OFR2 run on L12 TiPd3, (111) biaxial strain, ε = -1.5% finished: volume = 14.2 Å³/atom; vs lab value: unstrained TiPd3 (Pm-3m): volume 13.94 Å³/atom (diffraction)
WC run on orthorhombic Mg2SO in Cmmm (remark: doubtful: it includes the strain energy of another functional's geometry) finished: energy of mixing from MgS and MgO in the P42/mnm structure = 63.08 meV/atom
HSE06+D3(BJ) run on monoclinic Al2P2Se5S in Cm finished: calculated band gap = 0.99 eV
r²SCAN run on orthorhombic K2MgBrClI2 in Immm finished: lowest optical phonon at the zone centre (negative if imaginary) = 40.48 cm⁻¹, mean electronic relative permittivity = 2.987, long-wavelength refractive index (mean over directions) = 1.728